First-principles data

Compound, Symmetry, Functional, Elastic tensor component C12 [GPa], Elastic tensor component C44 [GPa], Largest local magnetic moment (spin contribution) [μ_B], νH, Longitudinal acoustic velocity (polycrystalline average) [km s⁻¹], Transverse sound velocity vt of the polycrystalline aggregate [km s⁻¹], experiment
Co, Fm-3m, DFT-PBE, 171.6, 143.5, 1.625, 0.295, 6.168, 3.326, "C12 = 160 GPa (298 K), C44 = 92 GPa (298 K), Poisson's ratio = 0.337 (β (fcc), 298 K); Co (P63/mmc): longitudinal speed of sound = 5.827 km/s (298 K), transverse speed of sound = 3.1 km/s (293 K); Co (cubic close-packed (fcc), nanocrystalline, Fm-3m): ordered moment = 1.8 μB (film, 21.6 nm, for Co, 300 K, SQUID magnetometry)"